Calculated properties

Formula	Symmetry	System	Theory	Remark	Result	measured
LiPSe2	Cc	under +2.4% of biaxial strain in the (100) plane (on the ordered crystal's own axes)	HSE06@PBE	-	theoretical widest band gap in the vicinity of the Fermi level 1.773 eV; theoretical occupied-unoccupied gap 1.773 eV	-
rock-salt TaC	Fm-3m	(110) surface, 14.3 Å film	GGA-PBEsol	doubtful: it includes the strain energy of another functional's geometry	surface energy per unit area 3.61 J m⁻²	TaC (phase not stated): mean surface energy = 1.29 J/m² (1373 K)
BiAlS3	P3m1	-	MACE-MPA-0+D3(BJ) (machine-learned potential)	-	average volume per atom 23.6 Å³ per atom	-
La2Pd3PtGa3Al3	P3m1, trigonal	-	revTPSS	doubtful: it includes the strain energy of another functional's geometry	E_form -0.85 eV atom⁻¹	-
Cd2SSe (11-20)	R-3m, rhombohedral	4.0-Å-thick slab	GGA-PBE	-	electron affinity (EA) 4.30 eV	-
MgCdZn2O4	Pm	-	DFT-LDA	-	theoretical VBM–CBM gap 0.78 eV	-
ZnHgSeTe (11-20)	R3m, rhombohedral	8.6-Å-thick slab	PBEsol+D3	-	theoretical Eg^dir 1.128 eV	-
PbGeCSi (11-20)	R3m, rhombohedral	5.8-Å-thick slab	GGA-PBE	-	E_vac − EF 4.52 eV	-
HfNbAlC	P-3m1, trigonal	P substituting for C (next to 6 Nb), 1/8 substitution	PET-OMAD-S (machine-learned potential)	-	substitution energy E_sub 0.66 eV	-
monoclinic aluminum orthoniobate (100)	-	17.4-Å-thick slab	HSE06@PBE	-	theoretical VBM–CBM gap 5.21 eV	-
PtNiSi2 (100)	Pmn21, orthorhombic	14.0-Å-thick slab	r²SCAN	-	N(E) within ~0.2 eV of EF 0.329 states/eV per atom	-
Co4NiCu	Cm	-	GGA-PBEsol	-	net magnetization 1.20 μ_B/atom	-
NiCoSi4 (11-20)	R-3m, rhombohedral	3.8-Å-thick slab	GGA-PBE	doubtful	N(E) within ~0.2 eV of EF 0.506 states/eV per atom	-
GeBi2Te4	R3m, rhombohedral	-	rVV10	doubtful: it includes the strain energy of another functional's geometry	E_form -0.17 eV atom⁻¹	GeBi2Te4 (R-3m): formation enthalpy = -149.8 kJ/mol, or -0.2218 eV/atom (298 K, EMF)
In2CS (11-20)	P3m1, trigonal	5.7-Å-thick slab	GGA-PBE	-	ionization potential (IP) 4.59 eV	-
Fe2CuPdN	P4/mmm, tetragonal	-	GGA-PBE	-	crystal density 8.438 g/cc; mean NN distance 2.086 Å; avg. distance from Cu to its 2 NNs 1.987 Å; avg. distance from Fe to its 2 NNs 1.913 Å	-
calcium triphosphide	C2/m, monoclinic	-	optB88-vdW	-	N(E) within ~0.4 eV of EF 0.048 states/eV per atom	-
Ga2NAs (11-20)	R3m, rhombohedral	7.3-Å-thick slab	revPBE+D3(BJ)	-	electron affinity (EA) 4.31 eV	-
zirconium titanate	P2/c, monoclinic	-	GGA-PBE	-	E_form -3.24 eV atom⁻¹	ZrTiO4 (Pbcn): formation enthalpy = -2024.1 kJ/mol (298 K)
Hf2Ti3N5 (001)	Immm, orthorhombic	15.3-Å-thick slab	GGA-PBE	-	E_vac − EF 2.95 eV	-
4H hexagonal metallic silver	-	substitutional Pt (site 2 of 2), doped with 2.78% platinum	GGA-PBE	-	N(E) within ~0.4 eV of EF 0.273 states/eV per atom	-
palladium (111)	Fm-3m, cubic	9.0-Å-thick slab	GGA-PBE	-	E_vac − EF 5.23 eV	work function = 5.67 eV ((111) face, from a review of measurements)
Al4As3P	P-43m, cubic	-	GGA-PBE	-	hole effective mass (harmonic mean over directions) 0.265 m₀	-
dicalcium lead tetraoxide (010)	Pbam, orthorhombic	14.9-Å-thick slab	PBE+D3	doubtful: it includes the strain energy of another functional's geometry	surface energy per unit area 1.36 J m⁻²	-
2H-CuInO2	P63/mmc	(11-20) surface, 6.7 Å film	PBEsol+D3	-	electron affinity (EA) 4.49 eV	-
Ga2AlP3	-	(010)-oriented slab, around 12 Å thick, {110} surface in the parent cubic setting, substitutional Sb on the outermost P sites	HSE06@PBE	-	theoretical Eg^dir 1.139 eV	-
Cd2Zn3S3Te2	R3m, rhombohedral	-	r²SCAN	-	a-axis length 4.159 Å; c lattice constant 50.84 Å	-
Pd2GeSi (010)	Pmc21, orthorhombic	12.6-Å-thick slab	GGA-PBE	-	surface energy per unit area 1.39 J m⁻²	-
dicobalt silicide	Pnma, orthorhombic	neutral B interstitial, 24-atom supercell, Si-rich conditions	MACE-MPA-0 (machine-learned potential)	-	E_f 1.45 eV	-
WMo3N4	P-3m1, trigonal	neutral Mo-on-W antisite defect, 32 atoms per supercell, pure elements as reference	GGA-PBE	doubtful: it includes the strain energy of another functional's geometry	E_f -0.62 eV	-
TlGaAlP3 (010)	Imm2, orthorhombic	6.0-Å-thick slab	DFT-LDA	doubtful: it includes the strain energy of another functional's geometry	surface energy per unit area 0.92 J m⁻²	-
G-phase Ti6Ni16Ge7	-	neutral Ge monovacancy (site 2 of 2), periodic cell with 29 atoms	GGA-PBEsol	-	N(E) within ~0.4 eV of EF 0.742 states/eV per atom	-